1. orthorhombic TbPdAs in No. 62: HSE (remark: 4f levels left out) theoretical band gap Eg 0.00 eV
2. defect chalcopyrite CdGa2S4: HSE theoretical band gap Eg 3.37 eV [lab value: band gap 3.44 eV]
3. ilmenite-type CuVO3 in No. 148: DD-RSH-CAM with spin-orbit coupling theoretical band gap Eg 1.63 eV
4. Pr2O3 in Ia-3: HSE (remark: 4f levels left out) theoretical band gap Eg 5.04 eV [lab value: Pr2O3 (phase not stated): band gap 3.8 eV]
5. SnGe2O6 in C2/c: evGW0 theoretical band gap Eg 5.49 eV
6. L10 AgSbTe2: r²SCAN+rVV10 theoretical band gap Eg 0.00 eV [lab value: AgSbTe2 (rocksalt, Fm-3m): band gap 0.01 eV]
7. melilite-type Sr2MnGe2OS6: r²SCAN theoretical band gap Eg 2.41 eV [lab value: band gap 3.51 eV (tetragonal)]
8. Ca3Ga3Ge2TaO14 in P321: HSE theoretical band gap Eg 5.45 eV
9. tetragonal Rb2MgCl4 in No. 139: HSE theoretical band gap Eg 6.24 eV
10. PbFCl-type BaHCl: HSE theoretical band gap Eg 4.52 eV
11. orthorhombic SrTm2S4 in No. 62: HSE (remark: 4f levels left out) theoretical band gap Eg 2.73 eV
12. cubic Sc2O3 in No. 206, spin-restricted: HSE theoretical band gap Eg 5.72 eV [lab value: Sc2O3 (cubic, Ia-3): band gap 6.0 eV]
13. orthorhombic TiIrZn2 in No. 59: r²SCAN theoretical band gap Eg 0.00 eV
14. tetragonal CuCd2AlTe4 in No. 121: HSE theoretical band gap Eg 1.83 eV
15. monoclinic Sb2AsSe2 in No. 12: HSE theoretical band gap Eg 0.47 eV
16. hexagonal Ti2Nb2SiC3 in No. 194: r²SCAN theoretical band gap Eg 0.00 eV